First-principles data

Crystal, Space group, System, experiment, Theory, Remark, Computed smallest direct gap [eV]
CuPt-ordered InAlP2, R3m, +2.25% uniaxial strain along [11-20], "In0.5Al0.5P (zincblende random alloy, F-43m): smallest direct gap 2.6 eV (film, low-temperature optical absorption)", rev-vdW-DF2, -, 1.219
MoSeTe, "R3m, No. 160", -, -, HSE06, -, 1.800
t-zirconia, -, -, "ZrO2 (tetragonal, P42/nmc): smallest direct gap 5.87 eV (film, nanostructure, 5 nm layers in Al2O3 nanolaminate, Al2O3 absorption subtracted, optical transmission and reflection)", HSE06, -, 5.763
Rb2TeCl3Br3, "R3m, No. 160", -, -, HSE03, -, 3.036
BaGa2Si2O8, P-3, -, -, PBEsol, -, 4.319
LiBiO3 (lithium bismuthate), "R-3c, No. 167", -, LiBiO3 (Pccn): optical gap 1.8 eV (diffuse reflectance), PBE, -, 0.643
cubic cesium lead bromide, "Pm-3m, No. 221", applied [001]–[110] shear of +1.5%, -, HSEsol, -, 2.351
AlB2N3, "Cm, No. 8", at p = 6 GPa, -, GW (G₀W₀@PBE), -, 4.873
GeSi3O8, "C2/m, No. 12", at p = 2 GPa, -, HSE06@PBE, -, 6.017
HgClI, "P-4m2, No. 115", applied [100]–[001] shear of +4.5%, -, HSE06@PBE, -, 1.647
Na5Cl3Br2, "Immm, No. 71", -, -, PBE+rVV10L+U, -, 4.265
CdZnTe2, "P3m1, No. 156", -, -, HSEsol, -, 1.538
Na2TaNbO6, "Fm-3m, No. 225", "+2% [110] uniaxial strain, lateral dimensions fixed", -, HSE06@PBE, -, 3.716
Mg3H4O5, "P-3m1, No. 164", uniaxial [1-100] strain of -1%, -, PBE0@PBE, -, 6.806
zinc-blende AlP, F-43m, +3.6% uniaxial strain along [110], "unstrained AlP (zincblende, F-43m): smallest direct gap 3.62 eV (298 K)", LDA, -, 2.908
WMo3S8, "Pmm2, No. 25", -, -, GFN1-xTB (tight binding), doubtful: it relaxed to a cell whose proportions differ from the given one's by over 8%, 1.248
MoSTe, "P-3m1, No. 164", +0.8% biaxial strain parallel to (0001), -, MS2, doubtful: the gap is so narrow that the bands may be crossed or inverted, 1.335
InGa3P4, "R3m, No. 160", -, -, PBE, -, 0.872
zinc blende indium nitride, -, uniaxial [111] strain of +1%, "unstrained InN (zincblende, F-43m): band gap 0.61 eV (direct)", HSEsol, -, 0.302
ZrGeO4 (zirconium germanate), "Pmma, No. 51", -, -, PBE+rVV10L, -, 2.648
Li2BiNbO6, "R-3, No. 148", at p = 2 GPa, -, HSE06, -, 2.933
YLuO3, "P3m1, No. 156", -, -, GW (G₀W₀@PBE), doubtful: the result may have an error that comes from the set-up or the analysis, 4.436
MoWS4, "C2/m, No. 12", +1% biaxial strain parallel to (100), "unstrained Mo0.5W0.5S2 (alloy, P63/mmc): smallest direct gap 1.86 eV (300 K, A exciton transition energy, exciton binding not added)", PBE, -, 1.598
Sn4SSeTe2, "Pm, No. 6", -, -, r²SCAN, -, 1.038